Crystal & Space group & Case & Functional & Remark & Result & experiment \\
\hline
GeSi7 & R-3m & - & SCAN & - & density of states within about 0.4 eV of the Fermi level 0.440 states/eV per atom & - \\
Ni5V & - & thin film exposing the (110) face, slab thickness ca. 9 Å, Miller indices {311} in the underlying cubic lattice, Pd substitution at the outermost Ni positions & r²SCAN & - & density of states within about 0.2 eV of the Fermi level 0.812 states/eV per atom & - \\
CuIr4 & I4/m & Ag dopant on a Cu site, 1-in-8 replacement & r²SCAN & - & lattice constant a 6.024 Å; lattice constant c 3.821 Å; mean distance from the doped site to its 12 nearest neighbours 2.737 Å; change in volume per atom 0.824 % & - \\
iron tetraboride (FeB4) & P6_3/mmc & (10-10) surface, film thickness 4.9 Å & PBEsol+DMFT & - & largest lasting moment of a d shell in the paramagnet 1.929 μB; largest instantaneous moment of a d shell 2.377 μB & - \\
χ-Co3W & - & In dopant on a W site, 1-in-6 replacement & r²SCAN & - & density of states within about 0.4 eV of the Fermi level 0.733 states/eV per atom; spin polarisation near the Fermi level -29.13 %; net spin moment of the cell 8.831 μB; largest spin moment on one atom 0.706 μB & - \\
Co3Fe5V8Ta8 & P422 & - & LDA & doubtful: it includes the strain energy of another functional's geometry & energy of mixing from TaVCo and TaVFe in the P4/nbm structure -0.246 meV/atom & - \\
kesterite-type CZGS & - & Sn dopant on a Zn site, 1-in-5 replacement & GGA-PBEsol & - & calculated widest gap near the Fermi level 0.432 eV; calculated gap between filled and empty levels 0.432 eV & undoped Cu2ZnGeS4 (I-4): band gap = 2.07 eV (300 K, optical transmission) \\
MgCa4 & P-42_1c & (001) surface, film thickness 11.5 Å & SevenNet-l3i5 (machine-learned potential) & - & surface energy 0.44 J/m2 & - \\